HgCd$_{2}$SeTe$_{2}$ (I$\bar{4}$m2, #119) was studied in Stillinger-Weber (force field), where its shear modulus (Hill average) equals 20.48 GPa, its Young's modulus (Hill average) equals 53.46 GPa, its elastic constant C11 equals 74.75 GPa, its elastic constant C12 equals 26.81 GPa, its elastic constant C13 equals 35.31 GPa and its elastic constant C33 equals 67.69 GPa.
zinc-blende CdTe (F$\bar{4}$3m, #216) (under 4 GPa pressure) was studied in PBE, where its electron effective mass equals 0.07 m_e. Experiment gives CdTe (cubic, F-43m) at ambient pressure an electron mass of 0.096 m_e.
rock-salt MgSe (Fm$\bar{3}$m, #225) was studied in PBEsol, where its theoretical smallest direct gap equals 2.511 eV. Measurements on MgSe (zinc blende, F-43m) find a band gap of 4.05 eV (300 K).
α-AlLiO$_{2}$ (R$\bar{3}$m, #166) (under uniaxial strain of -4.5% in the [0001] direction) was studied in rigid-ion Morse (force field), where its lowest optical phonon at the zone centre (negative if imaginary) equals 341.7 cm⁻¹.
MoTiN$_{2}$ (P$\bar{6}$m2, #187) was studied in r2SCAN (remark: doubtful), where its resistivity at 300 K equals 42.6 μΩ cm.
Within PBEsol, L10 AlTi (under uniaxial strain of +1% in the [110] direction) is found to have a volume of 15.8 Å³/atom.
TaP (I4$_{1}$md, #109) was studied in PBEsol, where its bulk modulus equals 220 GPa. Experimentally, TaP (I41md) has a bulk modulus of 225 GPa (synchrotron XRD in a diamond anvil cell).
Within SevenNet-l3i5 (machine-learned potential), PbNa$_{2}$O$_{2}$ (I4/mmm, #139) is found to have a shear modulus (Hill average) of 18.34 GPa, a Young's modulus (Hill average) of 45.82 GPa, an elastic constant C11 of 60.02 GPa, an elastic constant C12 of 7.46 GPa, an elastic constant C13 of 11.19 GPa and an elastic constant C33 of 103.8 GPa.